Computed values

We ran HSE06@PBE on monoclinic Cd1 Cl8 Mg1 Na4 (#10) and found that its computed band gap is 5.4 eV.
We ran GGA-PBEsol on the (111) facet of delta-titanium dihydride (#225) (15.3 Å thick) and found that its work function is 4.2 eV.
We ran r²SCAN on a neutral Si vacancy in TiSiC2 (P3m1) (36-atom cell, from the pure elements) (remark: doubtful: it includes the strain energy of another functional's geometry) and found that its defect formation energy is 5.7 eV.
When trigonal ordered W0.5Mo0.5N (#164) is calculated with GGA-PBEsol, the volume is 10 Å³/atom.
We ran GGA-PBEsol on orthorhombic C2 S1 Se1 Ti8 (#21) and found that its computed band gap is 0.0 eV.
When the (10-10) facet of B4 magnesium selenide (18.3 Å thick) is calculated with GGA-PBEsol, the computed smallest direct gap is 2.502 eV. As measured, bulk MgSe (zinc blende, F-43m) has a band gap of 4.05 eV (300 K).
We ran MACE-MPA-0 (machine-learned potential) on the (111) facet of face-centered cubic gold (9.4 Å thick) and found that its surface energy is 0.7 J/m2. In experiments on Au (fcc, Fm-3m), the mean surface energy is 1.4 J/m².
We ran GGA-PBEsol on a neutral Ag antisite on the Ca site in orthorhombic Ag1 Ca1 (#63) (24-atom simulation cell) and found that its mean outward shift of the defect site's first shell of neighbours is -0.139 Å and its largest shift of a host atom is 0.177 Å.
We ran PW91 on the (110) facet of tetragonal LiBO2 (lithium metaborate) (#122) (4.5 Å thick) (remark: doubtful: it includes the strain energy of another functional's geometry) and found that its surface energy is 0.7 J/m2.
We ran r²SCAN on the neutral As self-interstitial in CuPt-ordered GaAs0.5Sb0.5 (28-atom simulation cell, with respect to the elemental phases) (remark: doubtful: it includes the strain energy of another functional's geometry) and found that its defect formation energy is 2.8 eV.
When the (10-11) facet of rhombohedral Rb2O (rubidium monoxide) (#166) (7.3 Å thick) is calculated with GGA-PBE, the mean distance to the nearest neighbour is 2.678 Å, the distance between the film's outermost nuclei is 5.830 Å and the shortest distance between two atoms is 2.662 Å.
When Hf2RuNi (Fm-3m) is calculated with SevenNet-l3i5 (machine-learned potential), the energy of formation is -0.6 eV/atom.
When an atomically thin sheet of orthorhombic ordered W0.5Mo0.5Se2 (#59) (1L) is calculated with GGA-PBE, the ionization energy is 5.2 eV.
We ran GGA-PBE on Hg2Zn2S3Se (P3m1) (remark: without LO-TO splitting) and found that its top optical phonon is 305 cm-1.
When C incorporated on the N sublattice (site 1 of 2) in orthorhombic Hf1 N3 Ti2 (#71) (16.7% C-doped) is calculated with GGA-PBE, the density of states within about 0.4 eV of the Fermi level is 0.373 states/eV per atom.
We ran GGA-PBEsol on the (001) facet of orthorhombic platinum silicide (5.9 Å thick) and found that its work function is 4.8 eV. In experiments on PtSi (Pnma), the work function is 5.4 eV (approximate mid-value of reported values).
When Bi incorporated on the Sn sublattice in cubic perovskite strontium stannate (1 in every 8 substituted) is calculated with PBE+D3(BJ) (remark: doubtful: it includes the strain energy of another functional's geometry), the substitution energy is 3.2 eV.
We ran GGA-PBEsol on monoclinic Hf1 Se8 Sn2 Zr1 (#5) and found that its volume is 30 Å³/atom.
We ran PET-OMat-S (machine-learned potential) on the (010) facet of orthorhombic Ge1 Tl1 Y1 (#63) (20.7 Å thick) and found that its surface energy is 0.9 J/m2.
We ran GGA-PBE on rhombohedral KBiO3 (potassium bismuthate) (#148) (remark: doubtful) and found that its hole mass (harmonic mean over directions) is 4.425 m_e.
We ran PBE+D3(BJ) on a neutral Zr interstitial in ZrPCl (P3m1) (under +0.8% of biaxial strain in the (0001) plane, 27-atom cell, from the pure elements) and found that its defect formation energy is -0.7 eV.
We ran GGA-PBEsol on the (110) facet of cubic Al1 Co2 Fe1 (#225) (8.0 Å thick) and found that its density of states within about 0.2 eV of the Fermi level is 0.727 states/eV per atom, its spin polarisation near the Fermi level is -22.73 % and its largest spin moment on one atom is 2.687 μB.
We ran GGA-PBE on trigonal C1 Mo3 N3 Ti1 (#156) and found that its density of states within about 0.4 eV of the Fermi level is 0.459 states/eV per atom.
When Ta substituting for W (site 2 of 3) in W3MoO12 (P4) (1 in 6) is calculated with revPBE (remark: doubtful: it includes the strain energy of another functional's geometry), the substitution energy is -0.5 eV.
We ran GGA-PBEsol on the (11-20) facet of rhombohedral YAlO3 (yttrium orthoaluminate) (#167) (10.5 Å thick) and found that its surface energy is 1.5 J/m2.
We ran DFT-LDA on fcc iridium (#225) and found that its volume is 14 Å³/atom. Measurements on it find a volume of 14.15 Å³/atom (diffraction).
We ran GGA-PBEsol on the (11-20) surface of HgZn2Te3 (P3m1) (4.4 Å film) and found that its mean distance to the nearest neighbour is 2.595 Å, its distance between the film's outermost nuclei is 2.990 Å and its shortest distance between two atoms is 2.557 Å.
When the (10-10) facet of 2H-silicon carbide (H-terminated 5.4 Å slab) is calculated with HSE06@PBE, the computed smallest direct gap is 4.612 eV. Experimentally, bulk SiC (3C, F-43m) has a smallest direct gap of 6.0 eV (298 K).
We ran GGA-PBE on the (001) facet of NaCl-type scandium bismuthide (14.9 Å thick) and found that its work function is 4.1 eV.
We ran LAK on the (11-20) surface of Mg2AsI (R3m) (6.6 Å film) (remark: doubtful: the cell's symmetry or starting geometry may have kept it from a lower structure) and found that its ionization energy is 5.1 eV.
When the (11-20) facet of trigonal Ge1 Se1 Sn2 Te2 (#156) (4.3 Å thick) is calculated with DFT-LDA, the electron affinity is 4.1 eV.
We ran GGA-PBEsol on hexagonal Mo1 Se4 V1 (#187) and found that its density of states within about 0.4 eV of the Fermi level is 0.336 states/eV per atom, its spin polarisation near the Fermi level is -14.58 % and its largest spin moment on one atom is 0.668 μB.